Compound & Symmetry & lab value & Method & Volume [Å³/atom] \\
\hline
cubic Fe$_{2}$CoGa & F-43m & Fe2CoGa (Fm-3m): volume 11.99 Å³/atom (diffraction) & OFR2 & 11.3 \\
triclinic LiSrAl$_{3}$N$_{4}$ (strontium lithium nitridoaluminate) & P-1 & - & DFT-PBE & 11.7 \\
orthorhombic CsTmZnTe$_{3}$ & Cmcm & volume 34.86 Å³/atom (153 K, diffraction) & DFT-PBE & 37.0 \\
pyrite-type manganese ditelluride & - & volume 27.89 Å³/atom (diffraction) & r2SCAN+D4 & 27.5 \\
monoclinic Li$_{2}$WO$_{3}$(TeO$_{3}$) & P2$_{1}$/c & volume 12.21 Å³/atom (293 K, diffraction) & DFT-PBE & 12.7 \\
orthorhombic BaAg$_{2}$SnS$_{4}$ & I222 & volume 24.78 Å³/atom (diffraction) & revPBE & 27.5 \\
anti-NiAs-type chromium monohydride & - & - & MS2 & 7.2 \\
monazite neodymium phosphate & - & volume 12.14 Å³/atom (diffraction) & DFT-PBEsol & 12.1 \\
BaMnF4 & Cmc21 & volume 15.93 Å³/atom (255 K, diffraction) & PBE+D3 & 16.1 \\
vacancy-ordered double perovskite Cs2SnBr6 & Fm-3m & - & DFT-r2SCAN & 36.8 \\
monoclinic CrF$_{2}$ (chromium(II) fluoride) & P2$_{1}$/c & volume 12.96 Å³/atom (diffraction) & LAK & 13.2 \\
A-type cerium(III) oxide & - & Ce2O3 (P321): volume 15.80 Å³/atom (diffraction) & vdW-DF-cx & 14.9 \\
rutile NiF2 & P42/mnm & volume 11.12 Å³/atom (diffraction) & PBE0 & 11.2 \\
akimotoite (magnesium metasilicate) & - & volume 8.75 Å³/atom (diffraction) & revPBE & 9.2 \\
K2PdSe10 & Pbam & - & DFT-PBEsol & 28.2 \\
tetragonal zirconium trialuminide & - & volume 17.28 Å³/atom (diffraction) & DFT-r2SCAN & 17.2 \\
rhombohedral LuFe$_{2}$O$_{4}$ & R-3m & volume 12.34 Å³/atom (diffraction) & BEEF-vdW & 12.5 \\
tetragonal ThOS (thorium oxysulfide) & P4/nmm & volume 17.66 Å³/atom (diffraction) & BEEF-vdW & 18.1 \\
tetragonal BeI$_{2}$ (beryllium iodide) & I4$_{1}$/acd & volume 33.01 Å³/atom (diffraction) & rev-vdW-DF2 & 32.6 \\
cubic rubidium hexabromotellurate & - & - & DFT-PBE & 38.0 \\
half-Heusler YNiSb & - & volume 20.96 Å³/atom (diffraction) & PBE+U & 21.7 \\
fluorite calcium fluoride & - & volume 13.59 Å³/atom (298 K, diffraction) & r2SCANh & 13.4 \\
sulvanite copper niobium selenide & P-43m & - & rVV10 & 23.2 \\
monoclinic Gd(NO$_{3}$)(OH)$_{2}$ & P2$_{1}$ & volume 10.11 Å³/atom (296 K, diffraction) & r2SCAN+rVV10 & 9.8 \\